Simulation summary

crystal & space group & system & theory & remark & result & experiment \\
\hline
L12 FePd3 & - & palladium-site tantalum, 1 of 24 replaced & r²SCAN & - & max. atomic spin moment ms 3.468 μ_B & - \\
Mg3Cd3SSe5 & Cm & - & PBEsol+D3(BJ) & - & direction-averaged hole mass mh (harmonic mean) 0.405 m_0; formation energy referenced to the P31m phases of Cd6SSe5 and Mg6SSe5 5.484 meV atom⁻¹ & - \\
V4C3 (10-11) & R-3m & thickness t = 10.0 Å & PET-OMat-S (machine-learned potential) & - & surface energy per unit area 3.27 J m⁻² & - \\
CoRhAs2 & Pmn21 & - & HSE & - & calculated energy gap 0.00 eV & - \\
BaAgCrTe3 & P21/m & Rb substituting for Ba, 1 in 4 & r²SCAN+rVV10 & doubtful: the moment doesn't fit the electron count, so bands are partly filled on this k-mesh & total spin magnetic moment of the cell 11.62 μ_B; max. atomic spin moment ms 3.377 μ_B & - \\
Li4CuNCl2 (100) & Immm & thickness t = 7.2 Å & HSE & - & IP 4.04 eV & - \\
Mg3Ge2 & P43212 & Ga substituting for Ge, 1 in 16 & r²SCAN & - & electronic density of states near the Fermi level (within about 0.4 eV) 0.258 states/eV per atom & - \\
Ba2LaRuO6 & R-3 & barium-site titanium, 1 of 8 replaced & GGA-PBEsol & not the ground state & calculated HOMO-LUMO gap 0.000 eV & - \\
InSb3Se6 (010) & P21/m & thickness t = 4.1 Å & GGA-PBEsol & - & mean distance to the closest neighbouring atom 2.557 Å; vertical distance between the film's topmost and bottommost nuclei 3.295 Å; shortest interatomic contact 2.437 Å & - \\
Pt4Zn3Ga & C2/m & gallium-site aluminum, 1 of 4 replaced & r²SCAN & - & substitution energy -0.96 eV & - \\
InAl3Sb2As2 & P1 & - & PET-OMat-S (machine-learned potential) & - & formation energy referenced to the Cm phases of InAl3Sb4 and InAl3As4 25.75 meV atom⁻¹ & - \\
4H-GaSe & - & - & r²SCAN+D3(BJ) & - & a-axis lattice constant 3.754 Å; unit-cell parameter c 32.08 Å; ρ_calc 5.045 g cm⁻³; mean distance to the closest neighbouring atom 2.443 Å; average interlayer spacing 8.020 Å & a = 3.755, c = 31.99 Å (4-layer polytype, crystal structure determination); GaSe (hexagonal, P63/mmc): density = 5.03 g/cm³ \\
chalcopyrite ZnGeP2 & - & germanium-site copper, 1 of 8 replaced & GGA-PBEsol & doubtful & substitution energy 1.65 eV & - \\
HfSnO4 & I-4m2 & neutral oxygen vacancy (next to 1 Hf and 2 Sn), 30-atom supercell, elemental reference states & SCAN & doubtful: it includes the strain energy of another functional's geometry & ΔEf 4.91 eV & - \\
CsPH & P1 & neutral hydrogen vacancy (3-fold site), 36-atom supercell & DSH & - & calculated widest DOS gap near the Fermi level EF 3.251 eV; calculated HOMO-LUMO gap 3.251 eV; total spin magnetic moment of the cell 1 μ_B; max. atomic spin moment ms 0.240 μ_B & - \\
TiNbCo8Cu2 & Cm & Zn substituting for Cu (next to 12 Co, 3 Cu and 1 Nb), 1 in 6 & SOGGA11 & - & electronic density of states near the Fermi level (within about 0.4 eV) 1.484 states/eV per atom; spin polarization near EF -33.84 %; total spin magnetic moment of the cell 18.62 μ_B; max. atomic spin moment ms 1.192 μ_B & - \\
CdZn2S3 & R3m & neutral Zn vacancy (site 1 of 2), 24-atom cell, from the pure elements & GGA-PBEsol & - & ΔEf 3.98 eV & - \\
RbSnInCl6 (11-20) & P312 & thickness t = 14.1 Å & GGA-PBEsol & - & calculated direct gap Eg,dir 2.872 eV & - \\
Ca2Ti2SnO8 & C2/m & (110) surface, 15.8 Å film & r²SCAN & - & conduction band minimum below the vacuum level 3.00 eV & - \\
CdMgZn3O5 & P1 & - & HSE & - & threshold energy for strong absorption (10 per micrometer) 3.088 eV; reflectance (589 nm) 11.54 %; n at 589 nm 2.029; optical constant k at λ = 589 nm 0.000; n at 193 nm 1.874; optical constant k at λ = 193 nm 0.394 & - \\
LuMnRuSi2 & I-4m2 & - & GGA-PBEsol & - & net magnetic moment μ 0.52 μB per atom & - \\
SnGe2SiO8 & P2/m & - & r²SCAN & - & formation enthalpy -2.02 eV per atom & - \\
Au4InSi & P-1 & neutral gold vacancy (site 3 of 4), 36-atom supercell & AM05 & - & electronic density of states near the Fermi level (within about 0.4 eV) 0.312 states/eV per atom & - \\
BaAu3Bi3 & P63/m & (0001) surface, 4.8 Å film & HSE & - & workfunction 2.72 eV & - \\